Simulation summary

crystal  symmetry  case  experiment  theory  result
Rb2MoSCl4  C2/m, #12  -  -  r2SCAN+U+rVV10  ΔEf -1.56 eV per atom
Li2NbH7  P2_1/m, #11  -  -  DFT (r2SCAN)  volumetric mass density 2.31 g/cc; ΔE vs. competing phases 28 meV/atom; atomization energy per atom 2.87 eV per atom
RbLiCrO4  P31c, #159  species: O2, start: crystal  -  DFT-PBE  O2 release energy 4.56 eV per molecule; relative mass loss Δm/m0 for the first O2 release step 3.8 %
V2AlB6  Cmmm  -  -  DFT-PBE  net magnetic moment μ 0.00 μ_B/atom
Hf2Ti4ZnAl  I4/mmm, #139  -  -  DFT (r2SCAN)  net magnetic moment μ 0.00 μ_B/atom
CaGeF6  R-3  -  -  hybrid DFT (HSE06)  net magnetic moment μ 0.00 μ_B/atom
BaMnF4  Cmc21  -  volume = 15.93 Å³/atom (255 K, diffraction)  DFT-PBE  mean atomic volume 16.5 Å^3/atom
PbSeBr6  R-3, #148  -  -  r2SCAN+rVV10  mean atomic volume 31.1 Å^3/atom
NaBa2TcH6  Fm-3m, #225  -  -  G₀W₀@r2SCAN  offset of the lowest direct bandgap above the fundamental bandgap in one-shot GW before excitonic corrections 0.27 eV
Si2ON2  Imm2, #44  -  Si2ON2 (Cmc21): formation enthalpy = -888 kJ/mol (powder, 298.15 K, Knudsen-cell mass spectrometry)  r2SCAN+rVV10  ΔEf -1.83 eV per atom
KMn4P3  P4/mmm, #123  -  -  DFT (r2SCAN)  ΔEf -0.64 eV per atom
LiTi2Cl6  Fdd2  -  -  DFT-PBE  ΔEf -1.63 eV per atom